Calculated properties

1. SnZn₄SSe₄ in R3m: r2SCAN effective mass of electrons 0.92 m_e
2. BiAsOS2 in Ima2: HSE06 effective mass of electrons 0.29 m_e
3. Zr₂TiAu in P4/mmm, +1.6% biaxial strain parallel to (100): PET-OMat-S (machine-learned potential) (remark: without LO-TO splitting) ω_max(Γ) 230 cm^-1
4. Ti₃SiC in Pm-3m: HSE06 density of states N(E) averaged over approximately EF ± 0.2 eV 0.644 states/eV per atom, polycrystalline shear modulus in the Voigt-Reuss-Hill approximation 8.24 GPa, VRH-averaged elastic modulus E 24.36 GPa, c11 194.3 GPa, c12 175.4 GPa, c44 7.51 GPa
5. LuBiO3 in R-3: TASK computed band gap Eg 3.87 eV
6. HgZn3S2Se2 in Pm, +1% uniaxial strain along [100]: HSE06 computed smallest direct gap 1.778 eV, strain-induced change in total energy 0.716 meV per atom, axial stress under uniaxial loading (tensile positive) 0.999 GPa
7. Y₂GaTe in R-3m, constrained to the La₂GaTe lattice: PBEsol ρ0λ within the basal plane 19.70 10⁻¹⁶ Ω m², c-axis resistivity scaling figure of merit (ρ0λ) 75.94 10⁻¹⁶ Ω m²
8. LaSbO₃ in R3m: AM05 (remark: doubtful: it includes the strain energy of another functional's geometry) enthalpy of formation -2.28 eV per atom
9. BaCaCdO₃ in Cmcm: PBEsol (remark: without LO-TO splitting) ω_max(Γ) 575 cm^-1
10. ScAgCuIn in F-43m: LDA volume per atom 16.7 Å³ per atom
11. ordered AgIn₀.₅Ga₀.₅Br₂I₂ in P1: r2SCAN+D3(BJ)-ATM computed band gap Eg 2.65 eV
12. In2TeS in Pmn21, +1% uniaxial strain along [001]: LDA (remark: doubtful: it relaxed to a cell whose proportions differ from the given one's by over 8%) strain-induced change in total energy 0.668 meV per atom, axial stress under uniaxial loading (tensile positive) 0.789 GPa
13. As₂OS₂ in Cmc2₁: HSE06+D3(BJ) volume per atom 19.0 Å³ per atom
14. AcScWO₆ in P312: r2SCAN static dielectric constant 23.2
15. rhombohedral Al4C3 in R-3m, -0.5% uniaxial strain along [1-100]: PBEsol volume per atom 11.4 Å³ per atom [experimental value: unstrained Al4C3 (R-3m): volume 11.42 Å³/atom (diffraction)]
16. NbBSe in R-3m: HSE06+D3(BJ) c33 135.1 GPa, c44 45.33 GPa, isotropic Poisson ratio (VRH) 0.191
17. LuTaSe₄ in P2/c: r2SCAN+D3(BJ) (remark: doubtful) orientationally averaged electronic relative permittivity εr,∞ 11.52, polarization-averaged long-wavelength refractive index 3.395
18. AlB2-type ZrB2 in P6/mmm, -0.5% biaxial strain in the (10-10) plane: r2SCAN minimum optical phonon frequency ω_min at the Γ point (imaginary modes negative) 457.3 cm^-1
19. CuSnF₆ in P-1, -3% strain applied along the [010] axis: CHGNet 0.3.0 (machine-learned potential) strain-induced change in total energy 0.968 meV per atom, axial stress under uniaxial loading (tensile positive) -0.727 GPa
20. KVTe₃ in C222₁: HSE06 (remark: without LO-TO splitting) ω_max(Γ) 314 cm^-1
21. Ba₂ZnO₂ClBr in I4mm: r2SCAN+D3(BJ)-ATM (remark: without LO-TO splitting) ω_max(Γ) 390 cm^-1
22. HfIr₃ in Pm-3m: TM density of states N(E) averaged over approximately EF ± 0.4 eV 0.693 states/eV per atom
23. Sn2SiS2Se4 in P3m1: r2SCAN+D3(BJ) effective mass of electrons 0.50 m_e
24. ordered Sc₀.₂₅In₀.₂₅Al₀.₅N in P2/m: SCAN0 computed smallest direct gap 4.198 eV
25. Zn₂SnSe₄ in I-4, P = 6 GPa: DD-RSH-CAM computed band gap Eg 2.13 eV
26. NiCuTe in F-43m: HSE06 minimum optical phonon frequency ω_min at the Γ point (imaginary modes negative) 115.6 cm^-1
27. Pt₈PdAu₃ in C2/m: optB88-vdW computed band gap Eg 0.00 eV
28. Mg₆Ga₃SiGe₂ in C2: PBEsol density of states N(E) averaged over approximately EF ± 0.4 eV 0.233 states/eV per atom, polycrystalline shear modulus in the Voigt-Reuss-Hill approximation 26.77 GPa, VRH-averaged elastic modulus E 69.53 GPa, maximum zone-centre vibrational frequency of the computational cell 316.5 cm^-1, mixing energy relative to Mg₂GaSi and Mg₂GaGe in the Amm2 structure 0.198 meV per atom, isotropic Poisson ratio (VRH) 0.299
29. TaWV2S8 in Pmm2, +2.4% biaxial strain in the (010) plane, other dimensions held: rVV10 computed band gap Eg 0.00 eV
30. In₂GeTe in I-42d, +0.8% biaxial strain parallel to (001): PBEsol volume per atom 32.5 Å³ per atom
31. ordered PbCdS₁.₅Te₀.₅ in Cm, +1.6% [010] uniaxial strain, lateral dimensions fixed: LDA (remark: doubtful: it relaxed to a cell whose proportions differ from the given one's by over 8%) strain-induced change in total energy 1.852 meV per atom, axial stress under uniaxial loading (tensile positive) 1.526 GPa
32. YCuSe₂ in R-3m: PBEsol+U minimum optical phonon frequency ω_min at the Γ point (imaginary modes negative) 53.83 cm^-1, orientationally averaged electronic relative permittivity εr,∞ 6.063, polarization-averaged long-wavelength refractive index 2.462, refractive index difference ne − no 0.100